Computed values

- intermetallic Ag$_{2}$Cu$_{3}$Al$_{5}$ (C2/m), (010) slab, film thickness 6.2 Å: PBE+D3(BJ) (remark: doubtful: it includes the strain energy of another functional's geometry) surface energy 1.61 J/m2
- tin silicide (SnSi$_{5}$) (P3m1), Ga incorporated on the Si sublattice (site 2 of 5), 5% Ga doping: PBEsol calculated gap between filled and empty levels 0.000 eV
- sylvanite (AuAgTe$_{4}$), neutral native Te interstitial, periodic cell with 24 atoms: HSE06 calculated gap between filled and empty levels 0.000 eV
- LiGaS$_{2}$ (lithium gallium sulfide) (Pmn2$_{1}$): MACE-MPA-0+D3(BJ) (machine-learned potential) volume 19.7 Å³/atom; vs expt.: LiGaS2 (Pna21): volume = 20.01 Å³/atom (diffraction)
- niobium tungsten selenide (NbWSe$_{4}$) (Cm), free-standing 2D crystal, 1L: PBE+D3(BJ) cleavage energy 0.63 J/m2
- TiSnS4 (P2/m): r²SCAN+rVV10 density of states within about 0.4 eV of the Fermi level 0.134 states/eV per atom
- potassium rubidium zirconium fluoride (KRbZrF$_{6}$) (P$\bar{3}$m1): r2SCAN (remark: doubtful) hole mass (harmonic mean over directions) 7.393 m_e
- ScCu2InO4 (C2/m): PBEsol (remark: doubtful) hole mass (harmonic mean over directions) 3.340 m_e
- TiWCP (P$\bar{6}$m2), As incorporated on the P sublattice (next to 6 Ti), substitution level 1/8: PBE substitution energy 0.60 eV
- Si2C3, (001) film, about 8 Å thick, with Sn for the outermost Si: PBEsol work function 3.95 eV
- LiCH$_{3}$S$_{3}$ (Pna2$_{1}$), neutral vacancy on the H sublattice (site 3 of 3), periodic cell with 64 atoms: PBE+D3 net spin moment of the cell 1 μB, largest spin moment on one atom 0.465 μB
- ordered W$_{0.5}$Mo$_{0.5}$N (P3m1): PBEsol lattice constant a 2.902 Å, lattice constant c 6.316 Å, density 11.09 g/cm³, mean distance to the nearest neighbour 1.979 Å, shortest distance between two atoms 1.974 Å
- rock-salt InN (Fm-3m), (001) surface, 13.9 Å film: PBE (remark: doubtful) work function 4.23 eV
- scandium indium sulfide (ScInS$_{3}$) (Cm): r2SCAN calculated smallest direct gap 1.527 eV
- intermetallic Ni$_{3}$Cu (C2/m): LDA density of states within about 0.4 eV of the Fermi level 1.333 states/eV per atom, spin polarisation near the Fermi level -47.51 %, largest spin moment on one atom 0.590 μB
- PtS2 (P-3m1), sheet, 1 layer: LDA (remark: doubtful) hole mass (harmonic mean over directions) 0.767 m_e